First-principles data

Crystal  Symmetry  Theory  Result  measured
matlockite-type BiOI  -  r2SCAN+rVV10, corrected for spin-orbit coupling  energy of formation -0.9 eV/atom  -
LiInS₂  Pna2₁, no. 33  PBE0  calculated band gap 4.0 eV  band gap 3.56 eV (298 K)
LaPdBi  F-43m  HSEsol  lattice constant a 6.836 Å  a = 6.82 Å
BiCuOSe  P4/nmm, no. 129  DFT (PBEsol)  lattice constant a 3.897 Å; lattice constant c 8.904 Å  a = 3.929, c = 8.929 Å (powder XRD)